- ScZr9In2 in P4/mmm: rSCAN near-Fermi-level density of states (DOS, window half-width ≈ 0.4 eV) 1.059 states/eV per atom
- orthorhombic barium calcium sulfide (Ba2CaS3) in Immm, #71, (100)-oriented surface, 6.4 Å film: DFT (PBEsol) E_vac − E_VBM 3.6 eV
- Sc2Cr2CSi2 in C2/m, (100) surface, 8.5 Å film: vdW-DF-cx work function φ 3.4 eV
- cubic francium thallium aluminum fluoride (Fr2TlAlF6) in Fm-3m, #225, (110)-oriented surface, 6.4 Å film: r²SCAN+D3(BJ) electron affinity χ 1.4 eV
- monoclinic MoW2S4Te2 in Cm, #8: HSE06+D3 S–neighbour distance averaged over the 3 closest atoms 2.399 Å
- tetragonal calcium copper phosphide (CaCu2P2) in I4/mmm, #139, neutral V_Cu defect, 25-atom cell: DFT-LDA near-Fermi-level density of states (DOS, window half-width ≈ 0.4 eV) 0.242 states/eV per atom
- intermetallic Ni2InGa2, film, in (10-10) orientation,, about 11 Å thick (on the ordered crystal's own axes): r2SCAN meta-GGA near-Fermi-level density of states (DOS, window half-width ≈ 0.2 eV) 0.432 states/eV per atom
- tetragonal barium copper gallium sulfide (BaCu2GaS4) in I-42m, #121, (100)-oriented surface, 15.8 Å film: HSE06 hybrid DFT (remark: doubtful: it includes the strain energy of another functional's geometry) E_surf 0.3 J/m²
- monoclinic Al6P3AsSb2 in Pm, #6: HSE06 hybrid DFT calculated widest DOS gap near the Fermi level EF 1.375 eV, calculated HOMO-LUMO gap 1.375 eV
- LaY2Ni4Zn2 in C2/m, Ti substituting for Y, 1 in 8: mBEEF near-Fermi-level density of states (DOS, window half-width ≈ 0.4 eV) 0.693 states/eV per atom
- orthorhombic barium selenide (Ba2Se3) in Cmc21, #36, neutral V_Ba defect, 30-atom cell, Se-rich: PET-OMAD-S (machine-learned potential) defect formation enthalpy ΔHf 0.4 eV
- orthorhombic dimolybdenum carbide in Pnnm, #58, (110)-oriented surface, 10.4 Å film: DFT-LDA (remark: doubtful: it includes the strain energy of another functional's geometry) E_surf 3.4 J/m²
- Hf3AuCu2Zn3 in P-62m: DFT (PBEsol) formation energy per atom -0.3 eV per atom
- Nb4Ir5Zn in P4/mmm, (101) surface, 8.5 Å film: r²SCAN+SOC (remark: doubtful: it includes the strain energy of another functional's geometry) E_surf 2.8 J/m²
- monoclinic magnesium lead tin selenide (MgPb2SnSe4) in C2/m, #12, (010)-oriented surface, 8.3 Å film: r2SCAN meta-GGA electron affinity χ 3.3 eV
- orthorhombic sodium cadmium bromide (Na2CdBr4) in Cmmm, #65, Pb_Na defect, 1 in 8: DFT-LDA calculated widest DOS gap near the Fermi level EF 2.759 eV, calculated HOMO-LUMO gap 0.000 eV
- cubic ordered Sn0.5Si2.5N4 in F-43m, #216: DFT-LDA directionally averaged hole effective mass (harmonic mean) 0.845 m_e
- hexagonal Cs4Rb2SbBi in P-6m2, #187, K_Cs defect (next to 1 Bi, 4 Cs, 3 Rb and 3 Sb), 1 in 16: r2SCAN meta-GGA unit cell dimension a 6.485 Å, unit-cell parameter c 11.93 Å, average nearest-neighbor distance at the 11-coordinate dopant site 4.146 Å, per-atom volume change ΔV/V0 -0.812 %
- monoclinic lanthanum niobate in P21, #4: HSE06 hybrid DFT calculated widest DOS gap near the Fermi level EF 4.520 eV, calculated HOMO-LUMO gap 4.520 eV [lab value: LaNbO4 (C2/c): optical gap = 4.35 eV (from a fit that allows for excitons, at an unstated temperature, by diffuse reflectance, on a powder)]
- Ru5Sn7 in I4mm: r2SCAN meta-GGA formation energy per atom -0.1 eV per atom
- tetragonal NaK2SbO4 in I-4, #82, (100)-oriented surface, 15.3 Å film: OFR2 E_vac − E_VBM 5.9 eV
- Nb2Sn3S7Se3 in Cm: HISS calculated bandgap energy 0.4 eV
- monoclinic titanium vanadium tin sulfide (Ti2VSn2S10) in C2/m, #12, two-dimensional crystal, 2 layers: HSEsol total magnetic moment per atom 0.1 μB per atom
- MgZnSi2O6 in C2/c, Cd substituting for Zn, 1 in 4: DD-PBE0 calculated widest DOS gap near the Fermi level EF 7.342 eV, calculated HOMO-LUMO gap 7.342 eV